{"formula": "Ge4NiPd3", "sg": "Pm", "xc": "WC", "density of states within about 0.2 eV of the Fermi level [states/eV per atom]": 0.284}
{"formula": "LaOS", "sg": "Cmce", "case": "-1.5% uniaxial strain along [100]", "xc": "r2SCAN", "energy relative to the unstrained cell [meV/atom]": 1.567, "uniaxial stress, positive in tension [GPa]": -1.699}
{"formula": "6H-CdI2", "sg": "P-3m1", "case": "+1.5% biaxial strain in the (0001) plane", "xc": "PBE+D3(BJ)", "strain normal to the (0001) plane [%]": -1.190}
{"formula": "half-Heusler FeSbTa", "xc": "HSE03", "computed band gap [eV]": 1.44, "measured": "band gap = 0.53 eV (room-temperature FTIR reflectance)"}
{"formula": "Ge2Si3", "sg": "C2/m", "case": "-1% biaxial strain in the (001) plane", "xc": "PBEsol", "volume [Å³/atom]": 20.9}
{"formula": "VS2", "sg": "P-3m1", "xc": "PBE+D3(BJ)", "density of states within about 0.2 eV of the Fermi level [states/eV per atom]": 0.697, "mean Fermi velocity [10⁵ m/s]": 3.352}
{"formula": "MnS4Sr2", "sg": "I4/mmm", "case": "+3.6% biaxial strain in the (001) plane", "xc": "PW91", "net magnetic moment [μB/atom]": 0.48}
{"formula": "AsGa4PSb2", "sg": "P1", "xc": "rSCAN", "remark": "doubtful: so small a gap may close between the k-points", "computed band gap [eV]": 0.06}
{"formula": "GeHf2O8Sn", "sg": "Cmm2", "xc": "HSEsol", "computed smallest direct gap [eV]": 3.896}
{"formula": "SnSi3CGe3", "sg": "Cm", "case": "+0.75% biaxial strain in the (010) plane", "xc": "PBEsol", "density of states within about 0.2 eV of the Fermi level [states/eV per atom]": 0.187, "energy relative to the unstrained cell [meV/atom]": 1.009, "mean in-plane stress, positive in tension [GPa]": 1.151}
{"formula": "L12 AuCu3", "sg": "Pm-3m", "case": "at 4 GPa", "xc": "EAM (force field)", "volume [Å³/atom]": 12.8, "measured": "AuCu3 (Pm-3m) at ambient pressure: volume = 13.08 Å³/atom (diffraction)"}
{"formula": "YGaN2", "sg": "P3m1", "xc": "vdW-DF2", "remark": "doubtful", "hole mass (harmonic mean over directions) [m_e]": 1.691}
{"formula": "SeTeV", "case": "sheet", "xc": "PBE", "lowest optical phonon at the zone centre (negative if imaginary) [cm⁻¹]": 101.2}
{"formula": "FeMnNiPt", "sg": "Pmmm", "case": "+1.6% biaxial strain in the (010) plane", "xc": "SevenNet-l3i5 (machine-learned potential)", "energy relative to the unstrained cell [meV/atom]": 3.943, "mean in-plane stress, positive in tension [GPa]": 3.015}
{"formula": "Sb", "sg": "Fm-3m", "xc": "r2SCAN", "volume [Å³/atom]": 27.1, "measured": "volume = 24.49 Å³/atom (diffraction)"}
{"formula": "InSe", "sg": "Pnnm", "xc": "MACE-MPA-0 (machine-learned potential)", "bulk modulus [GPa]": 21, "measured": "InSe (γ, R3m): bulk modulus = 24 GPa (single crystal, single-crystal XRD)"}